Computed values

formula & symmetry & system & experiment & functional & remark & result \\
\hline
Ca2Hf3O8 & C2/m, #12 & - & - & DFT (r2SCAN) & - & ρ 6.75 g cm⁻³; formation energy ΔE_cp relative to the most competing phases 62 meV per atom; cohesive energy E_c 7.16 eV per atom \\
RbHoBr4 & C2/c, #15 & - & - & r2SCAN+rVV10 & - & enthalpy of formation -2.1 eV per atom \\
ScZrN2 & R-3m, #166 & - & - & DFT (r2SCAN) & - & √⟨v_F²⟩ 8.79 10⁵ m/s; plasma frequency for light polarized along a 6.54 eV; plasma energy along the b direction 6.54 eV; plasma frequency along the c axis 6.30 eV \\
Lu6Ge4O17 & P2/c, #13 & - & volume 13.47 Å³/atom (diffraction) & hybrid DFT (HSE06) & - & atomic volume 14 Å³/atom \\
Hf6ON2 & P-31m, #162 & - & - & DFT (r2SCAN) & - & r2SCAN resistivity of a square wire of width 8 nm at 300 K 39.9 μΩ-cm \\
MnTiO3-I & - & - & - & Boltzmann equation in r2SCAN+U & - & relative contribution of phonon coherences to the lattice thermal conductivity at 300 K (BTE, r2SCAN+U) 6.02 %; mean phonon Γ/ω (r2SCAN+U, 300 K) 2.5 % \\
InGaO2 & R-3m, #166 & - & - & Boltzmann equation in the hybrid HSE06 & without scattering by electrons, k-mesh untested; metallic, and in good metals electrons carry most of the heat; the lattice part leaves out scattering by electrons, so may be too high & lattice thermal conductivity anisotropy ratio κ_max/κ_min at 300 K (BTE, HSE06) 1.72; LTC in the most thermally resistive direction at 300 K from the phonon Boltzmann equation at the HSE06 level 12.12 W/(m·K); direction-averaged lattice thermal conductivity κ_lat at 300 K from the HSE06 phonon BTE 17.91 W/(m·K); orientation-averaged phonon thermal conductivity at 300 K for a crystallite size of 20 nm, calculated with the HSE06 hybrid functional 6.66 W/(m·K) \\
La2SnO5 & Pnma, #62 & - & - & hybrid DFT (HSE06) & - & net magnetization 0.0 Bohr magnetons per atom \\
Sr2CuSi3 & Fmmm, #69 & (010) surface & - & DFT (r2SCAN) & - & vacuum work function 2.3 eV \\
Mg2VO4 & I4_1/amd, #141 & - & - & hybrid DFT (HSE06) & - & atomic volume 10 Å³/atom \\
TiW4 & R-3m & - & - & r2SCAN, for the best-conducting or the mean polarisation & above a zero of ε1 at 2.05 eV that is too damped to count & E_pl of the lowest plasmon mode (best-conducting or average polarization) 15.88 eV \\
PtSiSb & Pbca, #61 & - & - & DFT (r2SCAN) & - & κ_lat along the a axis at 300 K from the phonon Boltzmann equation in r2SCAN 19.88 W/(m·K); lattice contribution to the thermal conductivity along b at 300 K (Boltzmann transport, r2SCAN meta-GGA) 14.90 W/(m·K); r2SCAN BTE lattice thermal conductivity along c at 300 K 11.51 W/(m·K); phonon mean free path at 50% cumulative lattice thermal conductivity at 300 K (BTE, r2SCAN) 117.6 nm; isotropic average of the lattice thermal conductivity tensor at 300 K without isotopic disorder (phonon Boltzmann equation, r2SCAN meta-GGA) 15.62 W/(m·K); 4-phonon to total scattering rate ratio τ_4ph⁻¹/τ_tot⁻¹ for heat-carrying modes at 300 K (r2SCAN) 3.2 % \\
AlSiP3 & Pnma & - & - & r2SCAN, quasi-harmonic to first order & - & r2SCAN-calculated average linear thermal expansivity at T = 300 K 6.9 10⁻⁶/K; linear thermal expansivity α averaged from 300 K to 1000 K using the r2SCAN meta-GGA 7.9 10⁻⁶/K; average Grüneisen parameter at 300 K (r2SCAN) 0.97; α_V B_T (300 K, r²SCAN) 1.84 MPa/K; linear thermal expansion coefficient along the a axis at 300 K (r2SCAN) 3.4 10⁻⁶/K; linear thermal expansion coefficient along the b axis at 300 K (r2SCAN) 8.4 10⁻⁶/K \\
CaHgCd2Se4 & I-42m & (110) surface & - & r2SCAN+rVV10 & - & E_surf 0.5 J m-2 \\
defect chalcopyrite ZnGa2S4 & - & - & - & r2SCAN with independent particles and HSE06's gap & - & Abbe number 19.4; variation of the optical absorption onset with polarisation 0.03 eV; ε_∞ (IPA) 5.56; maximum theoretical power conversion efficiency (PCE) of a solar absorber layer 500 nm thick 0.5 %; absorption coefficient at 589 nm 0.00 per μm \\
Rb2VO3 & Cmce & - & - & r2SCANh & - & highest magnetic moment on any atom 0.66 μB; μ_0M 0.00 T; energy of the lowest non-ferromagnetic order relative to the ferromagnetic state -55 meV per magnetic atom \\